{"compound": "WAlO4", "space_group": "C2/m", "system": "strained +4.5% in shear between [100] and [010]", "method": "r2SCAN", "energy relative to the unstrained cell [meV/atom]": 9.726, "shear stress [GPa]": 6.967}
{"compound": "In3Ga2P2Sb3", "space_group": "R3m", "system": "-1% strain applied along the [0001] axis", "method": "SevenNet-l3i5 (machine-learned potential)", "volume [Å³ per atom]": 29.6}
{"compound": "Fe2InB2", "space_group": "Cmmm", "method": "HSE06", "remark": "not the ground state", "lowest optical phonon at the zone centre (negative if imaginary) [cm⁻¹]": 108.7}
{"compound": "CaRuPtSi2", "space_group": "I-4m2", "method": "r2SCAN", "remark": "without LO-TO splitting", "highest zone-center phonon [cm⁻¹]": 430}
{"compound": "Zr3IrNi2Zn3", "space_group": "P-62m", "method": "PBEsol", "remark": "without LO-TO splitting", "highest zone-center phonon [cm⁻¹]": 248}
{"compound": "CuIn5", "space_group": "P4/mmm", "system": "on the lattice of AuIn5", "method": "PBEsol", "mean distance to the nearest neighbour [Å]": 3.049, "mean distance from the Cu site to its 12 nearest neighbours [Å]": 2.980}
{"compound": "wurtzite HgSe", "method": "HSE06", "remark": "doubtful: it includes the strain energy of another functional's geometry", "formation energy [eV per atom]": -0.30, "expt.": "HgSe (F-43m): formation enthalpy = -46 kJ/mol (298 K, thermochemical tables)"}
{"compound": "K2ThBr6", "space_group": "P-31m", "system": "uniaxial ε_[11-20] = +2%, ε_⊥ = 0", "method": "r2SCAN+rVV10+SOC", "theoretical band gap [eV]": 4.36}